Simulation summary

WTi2VS8 (space group Cmm2) / DFT (LDA) / atomic volume: 17.9 Å³ per atom
tungsten triselenide (space group Pm-3m) / DFT-PBEsol / atomic volume: 29.3 Å³ per atom
Ti4CN (space group I-4m2), -1% uniaxial strain along [100] / GFN1-xTB (tight binding) / atomic volume: 12.5 Å³ per atom
SnGe2Si3N8 (space group Pm), at 5 GPa / DFT-r2SCAN / atomic volume: 11.6 Å³ per atom
CrLiC2O6 (space group R32) / PET-OMat-S (machine-learned potential) / atomic volume: 10.2 Å³ per atom
zinc-blende HfC (space group F-43m), +2.4% uniaxial strain along [111] / SevenNet-l3i5+D3(BJ) (machine-learned potential) / atomic volume: 15.8 Å³ per atom
bismuth arsenate (space group I41/a) / DFT-PBEsol / atomic volume: 12.7 Å³ per atom; vs experiment: volume = 12.58 Å³/atom (diffraction)
GaInSb2 (space group Cm) / MACE-MPA-0 (machine-learned potential) / atomic volume: 32.8 Å³ per atom
In3CuNi (space group P3m1) / DFT-PBE / atomic volume: 19.0 Å³ per atom
MoW2VS8 (space group P3m1), at 1 GPa / PBE+D3(BJ) / atomic volume: 16.8 Å³ per atom
B8N7P (space group Cm), +0.8% uniaxial strain along [100] / GFN1-xTB (tight binding) / atomic volume: 6.6 Å³ per atom
PtIr (space group R-3m) / MACE-MPA-0 (machine-learned potential) / atomic volume: 14.9 Å³ per atom
MoWS4 (space group P-6m2) / DFT (LDA) / atomic volume: 17.0 Å³ per atom
Al2In4P3Sb2As (space group Cm) / PET-OMAD-S (machine-learned potential) / atomic volume: 26.6 Å³ per atom
AlGa5Sb6 (space group C222) / PET-OMat-S (machine-learned potential) / atomic volume: 30.1 Å³ per atom
Mo4Te3S5 (space group Cm), -1.5% biaxial strain in the (100) plane / PBE+D3(BJ) / atomic volume: 19.4 Å³ per atom
InGaAsSb (space group Pmm2) / PBEsol+D3(BJ) / atomic volume: 28.1 Å³ per atom
W2ZnCdO8 (space group P2) / DFT-PBE / atomic volume: 12.3 Å³ per atom
Ti3ZrO8 (space group Cmmm), -1.6% biaxial strain in the (010) plane / rigid-ion Morse (force field) / atomic volume: 10.8 Å³ per atom
InAl2Ga3N3P3 (space group P31m), +1.5% biaxial strain in the (11-20) plane / DFT-PBEsol / atomic volume: 16.1 Å³ per atom
AuPt (space group R-3m) / MACE-MPA-0 (machine-learned potential) / atomic volume: 16.7 Å³ per atom
Ga2Ge4O11 (space group P-1) / rev-vdW-DF2 / atomic volume: 14.5 Å³ per atom
CuIr (space group R-3m) / revPBE / atomic volume: 13.7 Å³ per atom
Sr2TiMnO6 (space group P4/mmm) / PET-OMat-S (machine-learned potential) (remark: not the ground state) / atomic volume: 12.0 Å³ per atom
SnCuO2 (space group I4mm) / DFT (LDA) / atomic volume: 14.7 Å³ per atom
MoZrN2 (space group Pmm2) / SevenNet-0 (machine-learned potential) / atomic volume: 11.2 Å³ per atom
W2MoSi6 (space group C222), +1% biaxial strain in the (001) plane / RPBE / atomic volume: 13.9 Å³ per atom
ideal beta-cristobalite germanium dioxide / WC / atomic volume: 20.9 Å³ per atom; vs experiment: GeO2 (P42/mnm): volume = 9.21 Å³/atom (diffraction)
SnSSe (space group R3m) / PBE+D3(BJ) / atomic volume: 22.6 Å³ per atom
CdAg7 (space group Cmmm) / PET-OMat-S (machine-learned potential) / atomic volume: 18.2 Å³ per atom
alpha-PtZr / DFT-PBE / atomic volume: 19.4 Å³ per atom; vs experiment: PtZr (Pm-3m): volume = 18.13 Å³/atom (diffraction)
Cd2SSe (space group P-4m2), P-4m2 order with 67% unlike pairs / Stillinger-Weber (force field) / atomic volume: 26.2 Å³ per atom